Calculated properties

formula, symmetry, case, method, cell volume per atom [Å^3/atom], measured
MoTa2Ti2, "P-1, No. 2", -, HSE12s, 17.1, -
chalcopyrite CdSnAs2, I-42d, +1.6% biaxial strain in the (110) plane, DFT-LDA, 27.7, -
Cu2GaInTe4, "I-4, No. 82", at 8 GPa, SevenNet-0+D3(BJ) (machine-learned potential), 25.3, -
GeMg2P4Sn, "I-4, No. 82", -, r2SCAN meta-GGA, 23.4, -
As2AuLaZn, "P3m1, No. 156", -, AM05, 22.3, -
Au4BaPt2, "I4/mmm, No. 139", -, r2SCAN meta-GGA, 19.8, -
InIrS, "Pmn21, No. 31", -, PET-OMat-S (machine-learned potential), 19.0, -
Ti6PtAg, Pm-3, -, r2SCAN+rVV10, 16.1, -
Ca4FH7, "P-43m, No. 215", -, MS2, 13.3, -
Hf2Ti3N4, P-3m1, -, r2SCAN+SOC, 11.5, -
MnNb10Re, "I4/mmm, No. 139", -, HSE06 hybrid DFT, 16.9, -
Ag7Cu, "Fm-3m, No. 225", -, MACE-MPA-0 (machine-learned potential), 17.4, -
1T-S2Ta, -, +2.4% biaxial strain parallel to (0001), rVV10, 20.6, unstrained S2Ta (Fmm2): volume 35.06 Å³/atom (diffraction)
N2W, "P-6m2, No. 187", +1.2% biaxial strain parallel to (10-10), PET-OMAD-S (machine-learned potential), 9.6, unstrained N2W (R-3m): volume 13.18 Å³/atom (diffraction)
GeO6Pt2, "C2/m, No. 12", -, r2SCAN+rVV10, 11.4, -
InNiSn, "Ima2, No. 46", -, PET-OMat-S (machine-learned potential), 19.0, -
L12 Ir3Ti, "Pm-3m, No. 221", -, PET-OMat-S (machine-learned potential), 14.5, volume 14.36 Å³/atom (diffraction)
Ta3TiW2, "P3m1, No. 156", -, EAM (force field), 17.2, -
Ag2Na2S4Ti, "C222, No. 21", -, r2SCAN meta-GGA, 23.9, -
Cu2HgSe4Si, "I-42m, No. 121", -1.5% biaxial strain parallel to (001), PBEsol+D3(BJ), 21.3, -
MgLaScPt2, F222, -, HSE06 hybrid DFT, 22.0, -
LiO6Sc2Ta, "R3, No. 146", +2.25% biaxial strain parallel to (0001), MACE-MPA-0 (machine-learned potential), 12.3, -
BaAgSi6, P4/mmm, -, DFT (PBEsol), 19.1, -
Bi2S2Te, "C2/m, No. 12", uniaxial strain ∥ [100]: -1.5%, HSE06+D3(BJ), 27.1, -